{"formula": "YScMg3", "sg": "P-1", "xc": "r2SCAN", "plasma frequency [eV]": 2.87, "rms Fermi velocity [×10⁵ m/s]": 3.17, "resistivity times mean free path [×10⁻¹⁶ Ω m²]": 20.6, "lowest plasma frequency [eV]": 2.55, "highest plasma frequency [eV]": 3.13, "resistivity times mean free path along best axis [×10⁻¹⁶ Ω m²]": 17.7}
{"formula": "La2MnAgC", "sg": "P4/mmm", "xc": "r2SCAN", "plasma frequency [eV]": 2.81, "rms Fermi velocity [×10⁵ m/s]": 3.18, "resistivity times mean free path [×10⁻¹⁶ Ω m²]": 22.7, "lowest plasma frequency [eV]": 2.15, "highest plasma frequency [eV]": 3.09, "resistivity times mean free path along best axis [×10⁻¹⁶ Ω m²]": 18.8}
{"formula": "La5Sc", "sg": "P-62m", "xc": "r2SCAN", "plasma frequency [eV]": 2.38, "rms Fermi velocity [×10⁵ m/s]": 2.03, "resistivity times mean free path [×10⁻¹⁶ Ω m²]": 19.1, "lowest plasma frequency [eV]": 2.14, "highest plasma frequency [eV]": 2.49, "resistivity times mean free path along best axis [×10⁻¹⁶ Ω m²]": 18.0}
{"formula": "Sr2MgReN4", "sg": "P2_1/m", "xc": "r2SCAN", "plasma frequency [eV]": 0.29, "rms Fermi velocity [×10⁵ m/s]": 0.80, "resistivity times mean free path [×10⁻¹⁶ Ω m²]": 492, "lowest plasma frequency [eV]": 0.28, "highest plasma frequency [eV]": 0.31, "resistivity times mean free path along best axis [×10⁻¹⁶ Ω m²]": 449}
{"formula": "Ca2Al3Si4", "sg": "Cmc2_1", "xc": "r2SCAN", "plasma frequency [eV]": 3.77, "rms Fermi velocity [×10⁵ m/s]": 5.81, "resistivity times mean free path [×10⁻¹⁶ Ω m²]": 22.3, "lowest plasma frequency [eV]": 2.50, "highest plasma frequency [eV]": 4.59, "resistivity times mean free path along best axis [×10⁻¹⁶ Ω m²]": 16.1}
{"formula": "La2CoGa", "sg": "P21/m", "xc": "r2SCAN", "plasma frequency [eV]": 2.11, "rms Fermi velocity [×10⁵ m/s]": 2.24, "resistivity times mean free path [×10⁻¹⁶ Ω m²]": 26.9, "lowest plasma frequency [eV]": 1.60, "highest plasma frequency [eV]": 2.62, "resistivity times mean free path along best axis [×10⁻¹⁶ Ω m²]": 18.9}
{"formula": "Ca3Rh2Ag", "sg": "P4/mmm", "xc": "r2SCAN", "plasma frequency [eV]": 4.80, "rms Fermi velocity [×10⁵ m/s]": 6.95, "resistivity times mean free path [×10⁻¹⁶ Ω m²]": 15.6, "lowest plasma frequency [eV]": 4.06, "highest plasma frequency [eV]": 5.13, "resistivity times mean free path along best axis [×10⁻¹⁶ Ω m²]": 13.4}
{"formula": "Sr3Co2CmO8", "sg": "Cm", "xc": "r2SCAN+U", "plasma frequency [eV]": 2.42, "rms Fermi velocity [×10⁵ m/s]": 7.16, "resistivity times mean free path [×10⁻¹⁶ Ω m²]": 62.0, "lowest plasma frequency [eV]": 0.51, "highest plasma frequency [eV]": 3.00, "resistivity times mean free path along best axis [×10⁻¹⁶ Ω m²]": 41.0}
{"formula": "ThRhH6", "sg": "R-3m", "xc": "r2SCAN", "plasma frequency [eV]": 3.57, "rms Fermi velocity [×10⁵ m/s]": 4.13, "resistivity times mean free path [×10⁻¹⁶ Ω m²]": 16.4, "lowest plasma frequency [eV]": 3.31, "highest plasma frequency [eV]": 3.68, "resistivity times mean free path along best axis [×10⁻¹⁶ Ω m²]": 15.3}
{"formula": "BaRh4As2", "sg": "P42/mnm", "xc": "r2SCAN", "plasma frequency [eV]": 3.53, "rms Fermi velocity [×10⁵ m/s]": 3.57, "resistivity times mean free path [×10⁻¹⁶ Ω m²]": 14.7, "lowest plasma frequency [eV]": 2.47, "highest plasma frequency [eV]": 5.02, "resistivity times mean free path along best axis [×10⁻¹⁶ Ω m²]": 7.27}
{"formula": "La2Cu3Zn4Al", "sg": "P-4m2", "xc": "r2SCAN", "plasma frequency [eV]": 4.46, "rms Fermi velocity [×10⁵ m/s]": 4.50, "resistivity times mean free path [×10⁻¹⁶ Ω m²]": 11.9, "lowest plasma frequency [eV]": 3.39, "highest plasma frequency [eV]": 4.91, "resistivity times mean free path along best axis [×10⁻¹⁶ Ω m²]": 9.78}
{"formula": "Cr2ZrO7", "sg": "Pnnm", "xc": "r2SCAN+U", "plasma frequency [eV]": 0.49, "rms Fermi velocity [×10⁵ m/s]": 1.28, "resistivity times mean free path [×10⁻¹⁶ Ω m²]": 315, "lowest plasma frequency [eV]": 0.24, "highest plasma frequency [eV]": 0.65, "resistivity times mean free path along best axis [×10⁻¹⁶ Ω m²]": 197}
{"formula": "VCoRhGe", "sg": "I-4m2", "xc": "r2SCAN", "plasma frequency [eV]": 2.95, "rms Fermi velocity [×10⁵ m/s]": 3.52, "resistivity times mean free path [×10⁻¹⁶ Ω m²]": 21.7, "lowest plasma frequency [eV]": 2.68, "highest plasma frequency [eV]": 3.08, "resistivity times mean free path along best axis [×10⁻¹⁶ Ω m²]": 20.0}
{"formula": "LaZr8", "sg": "I4/mmm", "xc": "r2SCAN", "plasma frequency [eV]": 3.76, "rms Fermi velocity [×10⁵ m/s]": 3.02, "resistivity times mean free path [×10⁻¹⁶ Ω m²]": 11.6, "lowest plasma frequency [eV]": 3.60, "highest plasma frequency [eV]": 4.06, "resistivity times mean free path along best axis [×10⁻¹⁶ Ω m²]": 10.1}
{"formula": "Zr3Mn2In", "sg": "P4/mmm", "xc": "r2SCAN", "plasma frequency [eV]": 3.36, "rms Fermi velocity [×10⁵ m/s]": 3.24, "resistivity times mean free path [×10⁻¹⁶ Ω m²]": 15.4, "lowest plasma frequency [eV]": 1.45, "highest plasma frequency [eV]": 3.98, "resistivity times mean free path along best axis [×10⁻¹⁶ Ω m²]": 11.0}
{"formula": "Y2Pd9In", "sg": "P4/mmm", "xc": "r2SCAN", "plasma frequency [eV]": 3.38, "rms Fermi velocity [×10⁵ m/s]": 3.86, "resistivity times mean free path [×10⁻¹⁶ Ω m²]": 20.8, "lowest plasma frequency [eV]": 2.33, "highest plasma frequency [eV]": 3.79, "resistivity times mean free path along best axis [×10⁻¹⁶ Ω m²]": 17.4}
{"formula": "TiV6Al2", "sg": "C2/m", "xc": "r2SCAN", "plasma frequency [eV]": 1.49, "rms Fermi velocity [×10⁵ m/s]": 1.54, "resistivity times mean free path [×10⁻¹⁶ Ω m²]": 37.4, "lowest plasma frequency [eV]": 1.41, "highest plasma frequency [eV]": 1.58, "resistivity times mean free path along best axis [×10⁻¹⁶ Ω m²]": 33.4}
{"formula": "Ca3Ag9Ga2", "sg": "Immm", "xc": "r2SCAN", "plasma frequency [eV]": 4.50, "rms Fermi velocity [×10⁵ m/s]": 6.84, "resistivity times mean free path [×10⁻¹⁶ Ω m²]": 17.9, "lowest plasma frequency [eV]": 3.69, "highest plasma frequency [eV]": 5.66, "resistivity times mean free path along best axis [×10⁻¹⁶ Ω m²]": 11.8}
{"formula": "HfZrMoPd", "sg": "P4mm", "xc": "r2SCAN", "plasma frequency [eV]": 4.43, "rms Fermi velocity [×10⁵ m/s]": 4.66, "resistivity times mean free path [×10⁻¹⁶ Ω m²]": 12.9, "lowest plasma frequency [eV]": 3.99, "highest plasma frequency [eV]": 4.64, "resistivity times mean free path along best axis [×10⁻¹⁶ Ω m²]": 11.4}
{"formula": "CaY4Te5", "sg": "I4/m", "xc": "r2SCAN+rVV10", "plasma frequency [eV]": 4.53, "rms Fermi velocity [×10⁵ m/s]": 6.78, "resistivity times mean free path [×10⁻¹⁶ Ω m²]": 17.3, "lowest plasma frequency [eV]": 4.22, "highest plasma frequency [eV]": 5.08, "resistivity times mean free path along best axis [×10⁻¹⁶ Ω m²]": 14.5}
{"formula": "LaZn3", "sg": "Cmcm", "xc": "r2SCAN", "plasma frequency [eV]": 3.52, "rms Fermi velocity [×10⁵ m/s]": 3.33, "resistivity times mean free path [×10⁻¹⁶ Ω m²]": 14.8, "lowest plasma frequency [eV]": 3.18, "highest plasma frequency [eV]": 3.93, "resistivity times mean free path along best axis [×10⁻¹⁶ Ω m²]": 13.4}
{"formula": "Ca2PdSi", "sg": "R3m", "xc": "r2SCAN+rVV10", "plasma frequency [eV]": 3.85, "rms Fermi velocity [×10⁵ m/s]": 5.43, "resistivity times mean free path [×10⁻¹⁶ Ω m²]": 19.8, "lowest plasma frequency [eV]": 2.49, "highest plasma frequency [eV]": 4.38, "resistivity times mean free path along best axis [×10⁻¹⁶ Ω m²]": 16.6}
{"formula": "Ru2HfGa", "sg": "P4/mmm", "xc": "r2SCAN", "plasma frequency [eV]": 4.99, "rms Fermi velocity [×10⁵ m/s]": 5.40, "resistivity times mean free path [×10⁻¹⁶ Ω m²]": 11.3, "lowest plasma frequency [eV]": 4.50, "highest plasma frequency [eV]": 5.84, "resistivity times mean free path along best axis [×10⁻¹⁶ Ω m²]": 8.93}
{"formula": "PtTe2", "sg": "Pnma", "xc": "r2SCAN+rVV10", "plasma frequency [eV]": 3.35, "rms Fermi velocity [×10⁵ m/s]": 5.48, "resistivity times mean free path [×10⁻¹⁶ Ω m²]": 25.1, "lowest plasma frequency [eV]": 3.11, "highest plasma frequency [eV]": 3.62, "resistivity times mean free path along best axis [×10⁻¹⁶ Ω m²]": 22.2, "measured": "PtTe2 (P-3m1): plasma energy 3.43 eV (in the basal plane, at 10 K, from infrared reflectivity, on a single crystal)"}